{"formula": "Ta3MoC2", "sg": "P3m1", "xc": "PET-MAD-S 1.6 (machine-learned potential)", "volume [Å³/atom]": 13.5}
{"formula": "CsCl-type ScAg", "xc": "PBEsol", "lattice constant a [Å]": 3.382, "density [g/cm³]": 6.562, "mean distance to the nearest neighbour [Å]": 2.929, "shortest distance from Sc to its first shell of neighbours [Å]": 2.929, "longest distance from Sc to its first shell of neighbours [Å]": 2.929, "measured": "a = 3.412 Å (experimental lattice constant quoted from earlier work)"}